First-principles data

PBEsol predicts that VWGe (space group P-62m) has a bulk resistivity at room temperature of 145.6 μΩ·cm.
r2SCAN gives hexagonal ZnZr5 (space group P-62m) (applied [1-100]–[11-20] shear of +2.25%) a mean distance to the closest neighbouring atom of 3.031 angstrom, a smallest first-neighbour distance of zirconium of 2.954 angstrom and a longest Zr–neighbour distance in the first coordination sphere of 3.260 angstrom.
PBEsol gives cubic Pd3Pt (space group Pm-3m) (using the PtNi3 cell parameters) a calculated band gap of 0.00 eV.
PBEsol gives orthorhombic BNT (NaBiTi2O6) (space group Pmm2) (remark: doubtful: it relaxed to a cell whose proportions differ from the given one's by over 8%) a lowest ω_opt(Γ) (< 0 if imaginary) of 82.32 cm⁻¹, a mean high-frequency relative permittivity of 5.801 and a long-wavelength index of refraction (isotropic average) of 2.409. In the lab, Na0.5Bi0.5TiO3 (alloy, R3c) shows a refractive index of 2.346 (film, at 2066 nm, ellipsometry).
r2SCAN predicts that hexagonal CuMgP (space group P6_3mc) has an electron effective mass of 0.35 m₀.
PBEsol predicts that orthorhombic Rh4Nb3TaLa2 (space group C222) (remark: without LO-TO splitting) has a highest phonon wavenumber at q = 0 (without LO–TO splitting) of 267 cm⁻¹.
HSE06 gives stannite-type InMn2CuSe4 (-2.25% (001) biaxial strain) a lattice parameter a of 5.735 angstrom, a c-axis length of 12.12 angstrom, a volumetric mass density of 5.035 g/cm^3, a mean distance to the closest neighbouring atom of 2.489 angstrom, a smallest first-neighbour distance of manganese of 2.545 angstrom and a longest Mn–neighbour distance in the first coordination sphere of 2.545 angstrom. Measurements on unstrained InMn2CuSe4 (I-42m) find a = 5.811, c = 11.574 Å (powder X-ray diffraction).
CAM-B3LYP gives tetragonal ScHg2AgSe4 (space group I-42m) a calculated band gap of 3.91 eV.